Simulation summary

## massicot (PbO), +2% strain applied along the [010] axis
LDA results
strong-absorption edge at α = 10 × 10⁴ cm⁻¹: 2.559 eV
R(589 nm): 27.52 %
589 nm refractive index: 3.207
extinction coefficient at 589 nm: 0.012
193 nm refractive index: 1.725
extinction coefficient at 193 nm: 1.689
experiment: unstrained PbO (Pbcm): refractive index 2.61 (mineral optics)

## Au3Co3Fe [R3m]
MACE-MPA-0 (machine-learned potential) results
bulk modulus K: 152 GPa